Computed values

Measurements on Al11Mn4 (P-1) find a formation enthalpy of -318.1 kJ/mol. When low-temperature Al11Mn4 is calculated with r2SCAN meta-GGA, the formation enthalpy is -0.22 eV/atom.
We ran DFT (PBE) on TeS (P3121) and found that its formation enthalpy is 0.08 eV/atom.
We ran r²SCAN+U on Tc2VLiO6 (P1) and found that its formation enthalpy is -2.02 eV/atom.
We ran DFT (PBE) on CrSi2B2 (Pnnm) and found that its formation enthalpy is 0.03 eV/atom.
We ran r2SCAN meta-GGA on CoVB (Pnma) and found that its formation enthalpy is -0.51 eV/atom.
We ran r²SCAN+U on MnHAsO3 (C2/m) and found that its formation enthalpy is -1.50 eV/atom.
As measured, LaS (Fm-3m) has a formation enthalpy of -456 kJ/mol (298 K). We ran r2SCAN meta-GGA on rock-salt LaS (Fm-3m) and found that its formation enthalpy is -2.44 eV/atom.
When KNbWO6 (P3) (no spin) is calculated with r2SCAN meta-GGA, the formation enthalpy is -2.56 eV/atom.